Simulation summary

Mg2Si (Fm-3m) by AM05 (remark: without LO-TO splitting) -> ω_max(Γ) 281 1/cm [expt.: highest zone-centre phonon 267 cm⁻¹ (at 300 K)]
NaCl-type CeN by rVV10 -> length of lattice vector a 5.110 angstrom [expt.: a = 5.02 Å (NaCl type)]
AlLiO2 (P41212) by RPBE -> ΔE_f -2.58 eV/atom [expt.: formation enthalpy -1188.7 kJ/mol (γ, 298.15 K, solution calorimetry)]
S11Ta2Tl4 (P-1) by OFR2 -> ΔE_f -0.62 eV/atom
wurtzite SZn, on the r2SCAN structure by G0W0@r²SCAN -> calculated band gap E_g 3.77 eV [expt.: band gap 3.91 eV (2H, 2 K, gap at Gamma)]
HoVO4 (I41/amd) by revPBE -> atomic volume 13.7 Å³/atom [expt.: volume 13.30 Å³/atom (diffraction)]
Mn4Nb2O9 (P-3c1) by r²SCAN+D3 (remark: D3 may have made this false) -> ΔE_f -2.47 eV/atom
B1 SmTe, 4f electrons in the valence by LDA+U -> P-wave velocity 3.30 km/s, transverse elastic wave velocity 1.96 km/s, Debye temperature 194 K [expt.: Debye temperature 151 K (NaCl type, 298 K, diffraction, X-ray Debye-Waller factors)]
hematite (Fe2O3) by r²SCANh -> bulk elastic modulus 223 GPa [expt.: bulk modulus 207 GPa (corundum type (alpha), single crystal, single-crystal XRD compression)]
YAG (Y3Al5O12) (Ia-3d) by RPBE -> length of lattice vector a 12.210 angstrom [expt.: a = 12.01 Å (cubic, 300 K)]
Li (Im-3m) by vdW-DF-cx -> C33 13.7 GPa, C44 10.5 GPa, C66 10.5 GPa [expt.: C44 8.78 GPa (bcc, single crystal, 298 K)]
CNb2Sn MAX phase by r²SCAN+rVV10 -> C33 276 GPa, C44 110 GPa, C66 80.8 GPa